Computed values

TaRh₂Al₃ [P4/mmm, tetragonal]
functional: PET-MAD-S 1.6 (machine-learned potential)
C44: 124.2 GPa
polycrystalline Poisson's ratio ν (Hill average): 0.252
longitudinal acoustic velocity (polycrystalline average): 5.801 km/s
polycrystalline shear wave velocity: 3.342 km/s
elastic-constant Debye temperature T_D: 454.8 K

Ta4AuC2S [P-6m2]
functional: PBEsol
remark: without LO-TO splitting
highest Γ-point phonon frequency: 688 1/cm

chalcopyrite ZnSnAs2 [I-42d], -2.4% uniaxial strain along [001]
functional: PBEsol
remark: doubtful: differences from other cells or methods may come from unequal k-meshes, smearings or other settings
softest optical mode frequency at q = 0 (negative if unstable): 57.54 1/cm

CsCl-type RuSi, [111] axis strained uniaxially by -3.6%
functional: HSE06
N(E) within ~0.2 eV of E_F: 0.111 states/eV per atom
strain-induced change in total energy: 12.59 meV atom⁻¹
uniaxial stress (tension positive): -8.877 GPa

HfZrNiGa₃ [R3m, rhombohedral]
functional: PBEsol+DMFT
largest local d moment surviving at long times in the paramagnet: 0.112 μ_B
maximum short-time (τ = 0) d-shell moment: 1.029 μ_B
quasiparticle mass enhancement: 1.101

CsAgF₂ [R3̄m, rhombohedral]
functional: PBEsol
static relative permittivity: 4

ordered Mg₀.₅Zn₀.₅GeAs₂ [Pc, monoclinic]
functional: PBEsol
average volume per atom: 23 Å³/atom

W2PtAg [Amm2]
functional: LDA
remark: doubtful: it includes the strain energy of another functional's geometry
heat of formation: 0.3 eV atom⁻¹

In₂Ga₂BN₅ [I4̄m2, tetragonal]
functional: WC
electron band mass: 0.12 m0

Ge₃Si₆C [Cm, monoclinic]
functional: GFN1-xTB (tight binding)
remark: doubtful: the gap is so narrow that the bands may be inverted
electron band mass: 0.44 m0

CaIn2S3O [Cm]
functional: SevenNet-l3i5 (machine-learned potential)
softest optical mode frequency at q = 0 (negative if unstable): 51.84 1/cm

Co₃Ga₂Ge [Cmmm, orthorhombic]
functional: MACE-MPA-0 (machine-learned potential)
G_Hill: 58.82 GPa
Hill Young's modulus E_H: 159.2 GPa
polycrystalline Poisson's ratio ν (Hill average): 0.354
longitudinal acoustic velocity (polycrystalline average): 5.359 km/s
polycrystalline shear wave velocity: 2.550 km/s
elastic-constant Debye temperature T_D: 374.1 K

BaMg2P2 [P-3m1]
functional: PET-OMat-S (machine-learned potential)
energy difference ΔE with respect to the I4/mmm phase: -26.88 meV atom⁻¹

Cs₆OTeS [P3m1, trigonal]
functional: PBEsol
ω_max(Γ) of the simulation cell: 231.0 1/cm

HfWTiN3 [P-3m1]
functional: LDA
N(E) within ~0.4 eV of E_F: 0.458 states/eV per atom

BaBiSbO₆ [P312, trigonal], with the lattice vectors of BaBiAsO₆
functional: r²SCAN+D3(BJ)-ATM
softest optical mode frequency at q = 0 (negative if unstable): 104.1 1/cm
orientationally averaged electronic relative permittivity ε_r,∞: 3.553
static refractive index n(0) averaged over directions: 1.885
Δn (n_e − n_o): -0.162

AgRhTe₂ [R3̄m, rhombohedral]
functional: AM05
heat of formation: 0.0 eV atom⁻¹

Sr2PdPtP2 [Pc]
functional: PBEsol
heat of formation: -1.1 eV atom⁻¹

K₂RhO₂F [P3̄m1, trigonal]
functional: r²SCAN+D3(BJ)
static relative permittivity: 8

ordered In₀.₇₅Ga₀.₂₅P₀.₇₅Sb₀.₂₅ [Cm, monoclinic]
functional: HSEsol
calculated E_g (direct): 0.183 eV

YNiAl [P6̄2m, hexagonal]
functional: r2SCAN
phonon-limited in-plane resistivity ρ_ab at room temperature: 65.30 μΩ cm
phonon-induced electrical resistivity in the c direction at room temperature: 23.63 μΩ cm
λ: 0.561
electron mean free path λ (300 K): 3.293 nm

3R-MoSe₂ [R3m, rhombohedral]
functional: r²SCAN+D3(BJ)
softest optical mode frequency at q = 0 (negative if unstable): 170.8 1/cm
Tr(κ_L)/3 at room temperature: 34.05 W m-1 K-1
κ_ph(300 K) perpendicular to the c axis: 49.35 W m-1 K-1
c-axis lattice thermal conductivity at room temperature: 3.455 W m-1 K-1
mean κ_lat of the monoisotopic crystal at room temperature: 37.25 W m-1 K-1
expt.: MoSe2 (P63/mmc): thermal conductivity 2.5 W/(m K) (along c, 295 K, time-domain thermoreflectance), thermal conductivity 30 W/(m K) (in the basal plane, 295 K, frequency-domain magneto-optical Kerr effect)

γ-Mg₂SiO₄
functional: SCAN
heat of formation: -3.1 eV atom⁻¹
expt.: formation enthalpy -512 kcal/mol (spinel, 298 K)

Ca3W2N6 [I4/mmm]
functional: r2SCAN
average volume per atom: 13 Å³/atom

BaGe3Si [I4mm]
functional: r2SCAN
N(E) within ~0.2 eV of E_F: 0.389 states/eV per atom
direction-averaged Drude plasma frequency: 6.272 eV
Drude ħω_p (ab-plane component): 7.122 eV
Drude ħω_p (c-axis component): 4.067 eV
direction-averaged ρλ: 12.61 10⁻¹⁶ Ω m²
resistivity–mean free path product in the basal plane: 10.48 10⁻¹⁶ Ω m²

Ti₂CuPd₅ [I4/mmm, tetragonal]
functional: PET-OMat-S (machine-learned potential)
bulk modulus B_0: 171 GPa

wolframite-type GaTaO₄, [100] axis strained uniaxially by +1%
functional: r2SCAN
strain-induced change in total energy: 0.691 meV atom⁻¹
uniaxial stress (tension positive): 2.104 GPa

ordered Ga₀.₅Al₀.₅N [Pmmn, orthorhombic], -1% (100) biaxial strain
functional: PBEsol
calculated E_g (direct): 2.408 eV

RbBe₂BO₃F₂ [R32, rhombohedral]
functional: M06-SX
calculated E_g (direct): 8.377 eV
expt.: optical gap 8.18 eV (UV absorption edge)

L12 TiRh₃, [001] axis strained uniaxially by +1.5%
functional: r2SCAN
softest optical mode frequency at q = 0 (negative if unstable): 162.8 1/cm

Nb₂TiSiC₄ [P3m1, trigonal], shear strain of +3% between the [11̄00] and [0001] directions
functional: OFR2
N(E) within ~0.2 eV of E_F: 0.465 states/eV per atom
strain-induced change in total energy: 1.978 meV atom⁻¹
tangential stress: 1.727 GPa

KFeO₃ [R3, rhombohedral]
functional: PBEsol+SOC
magnetization M: 0.0 μB per atom